Calculated properties

formula & space group & method & remark & result & measured \\
\hline
Al$_{2}$SiO$_{5}$ & I4$_{1}$/amd, #141 & hybrid DFT (HSE06) & - & calculated smallest direct band-gap energy E$_{g}$,dir 7.60 eV & Al2SiO5 (Pnma): band gap 9.1 eV (single crystal, XPS valence edge plus core-level electron energy loss onset) \\
LaHS & P63/mmc & hybrid DFT (HSE06) & - & calculated smallest direct band-gap energy E$_{g}$,dir 3.15 eV & - \\
CdInPS & P3m1, #156 & hybrid DFT (HSE06) & - & calculated smallest direct band-gap energy E$_{g}$,dir 1.62 eV; calculated E$_{g}$^SOC 1.58 eV; ρ 4.70 g cm⁻³; energy relative to competing phases 14 meV atom⁻¹ & - \\
monoclinic NaBaMgGeN₃ & C2/m, no. 12 & hybrid DFT (HSE06) & - & calculated smallest direct band-gap energy E$_{g}$,dir 2.87 eV & - \\
LiAg$_{2}$SbSeS$_{3}$ & P2$_{1}$/c, #14 & hybrid DFT (HSE06) & - & calculated smallest direct band-gap energy E$_{g}$,dir 1.89 eV & - \\
barium zinc fluoride (BaZnF$_{4}$) & P2$_{1}$/c, #14 & hybrid DFT (HSE06) & - & calculated smallest direct band-gap energy E$_{g}$,dir 7.23 eV & - \\
carborundum (SiC) & Pbca, #61 & hybrid DFT (HSE06) & - & calculated smallest direct band-gap energy E$_{g}$,dir 3.94 eV & SiC (3C, F-43m): smallest direct gap 6.0 eV (298 K) \\
GeOF$_{2}$ & C2/c, #15 & hybrid DFT (HSE06) & - & calculated smallest direct band-gap energy E$_{g}$,dir 4.56 eV; ρ 4.78 g cm⁻³; energy relative to competing phases 110 meV atom⁻¹ & - \\
CuAgP$_{4}$ & P-1, #2 & hybrid DFT (HSE06) & - & calculated smallest direct band-gap energy E$_{g}$,dir 1.49 eV & - \\
Cs$_{4}$OF$_{2}$ & Cmmm, #65 & r2SCAN+rVV10 & - & calculated smallest direct band-gap energy E$_{g}$,dir 2.00 eV & - \\
TmBiO$_{3}$ & R-3, #148 & hybrid DFT (HSE06) & 4f levels left out & calculated smallest direct band-gap energy E$_{g}$,dir 3.95 eV; calculated E$_{g}$^SOC 3.74 eV & - \\
Rb$_{3}$Y$_{2}$ScSe$_{3}$S$_{3}$ & C2/m, #12 & hybrid DFT (HSE06) & - & calculated smallest direct band-gap energy E$_{g}$,dir 3.21 eV & - \\
In$_{2}$SbP & I-42d, #122 & hybrid DFT (HSE06) & - & calculated smallest direct band-gap energy E$_{g}$,dir 0.70 eV; ρ 5.30 g cm⁻³; energy relative to competing phases 27 meV atom⁻¹ & - \\
Ba$_{3}$Lu$_{2}$Y$_{2}$O$_{9}$ & R3, #146 & hybrid DFT (HSE06) & - & calculated smallest direct band-gap energy E$_{g}$,dir 5.16 eV & - \\
Cu$_{2}$In$_{2}$Mo$_{9}$Se$_{11}$ & C2/c, #15 & hybrid DFT (HSE06) & - & calculated smallest direct band-gap energy E$_{g}$,dir 1.25 eV; ρ 6.88 g cm⁻³; energy relative to competing phases 6 meV atom⁻¹ & - \\
CoAsTe & P2$_{1}$3, #198 & hybrid DFT (HSE06) & - & calculated smallest direct band-gap energy E$_{g}$,dir 1.17 eV & - \\
CuSi2BS6 & I-42d & hybrid DFT (HSE06) & - & calculated smallest direct band-gap energy E$_{g}$,dir 3.16 eV & - \\
Bi$_{2}$TeS$_{2}$ & R3m, #160 & hybrid DFT (HSE06) & - & calculated smallest direct band-gap energy E$_{g}$,dir 1.16 eV & - \\
ScMo$_{2}$SiS$_{7}$ & P312, #149 & DFT (r2SCAN) & - & calculated smallest direct band-gap energy E$_{g}$,dir 1.14 eV & - \\
TiTa2O7 & C2/m & r2SCAN+U & - & calculated smallest direct band-gap energy E$_{g}$,dir 2.12 eV & - \\
B1 yttrium(III) nitride & - & hybrid DFT (HSE06) & - & calculated smallest direct band-gap energy E$_{g}$,dir 1.56 eV & smallest direct gap 1.45 eV (powder, optical absorption edge) \\
NiAs-type magnesium telluride & - & HSEsol & - & calculated smallest direct band-gap energy E$_{g}$,dir 2.85 eV; calculated E$_{g}$^SOC 1.23 eV; ρ 4.93 g cm⁻³; energy relative to competing phases 10 meV atom⁻¹ & MgTe (F-43m): band gap 3.5 eV (quoted in the Experimental column of Table 1); MgTe (wurtzite, P63mc): density 3.85 g/cm³ \\
Ba$_{3}$Al$_{2}$ThO$_{8}$ & Pc, #7 & hybrid DFT (HSE06) & - & calculated smallest direct band-gap energy E$_{g}$,dir 5.82 eV & - \\
CaSnTe$_{2}$ & P4/mmm, #123 & hybrid DFT (HSE06) & - & calculated smallest direct band-gap energy E$_{g}$,dir 0.50 eV & - \\
CsZnScS$_{3}$ & R3m, #160 & hybrid DFT (HSE06) & - & calculated smallest direct band-gap energy E$_{g}$,dir 3.40 eV & - \\
Sr$_{3}$CaO$_{4}$ & Pm-3m, #221 & DFT (r2SCAN) & - & calculated smallest direct band-gap energy E$_{g}$,dir 3.82 eV & - \\
NaSr$_{2}$SbO & P4/mmm, #123 & hybrid DFT (HSE06) & - & calculated smallest direct band-gap energy E$_{g}$,dir 0.99 eV & - \\
CaAs$_{2}$O$_{6}$ & P-31m, #162 & hybrid DFT (HSE06) & - & calculated smallest direct band-gap energy E$_{g}$,dir 6.16 eV; ρ 4.60 g cm⁻³ & - \\
TlYCdTe$_{3}$ & Cmcm, #63 & hybrid DFT (HSE06) & - & calculated smallest direct band-gap energy E$_{g}$,dir 2.31 eV; calculated E$_{g}$^SOC 1.64 eV & - \\
Si$_{3}$As$_{4}$O$_{12}$ & C2, #5 & hybrid DFT (HSE06) & - & calculated smallest direct band-gap energy E$_{g}$,dir 4.93 eV; calculated E$_{g}$^SOC 4.88 eV & - \\
GeSb2Te & R3m & r2SCAN+rVV10 & - & calculated smallest direct band-gap energy E$_{g}$,dir 0.49 eV & - \\
Ba$_{3}$Sc$_{2}$IrO$_{9}$ & P-3m1, #164 & hybrid DFT (HSE06) & - & calculated smallest direct band-gap energy E$_{g}$,dir 2.00 eV; ρ 6.72 g cm⁻³; energy relative to competing phases -32 meV atom⁻¹ & - \\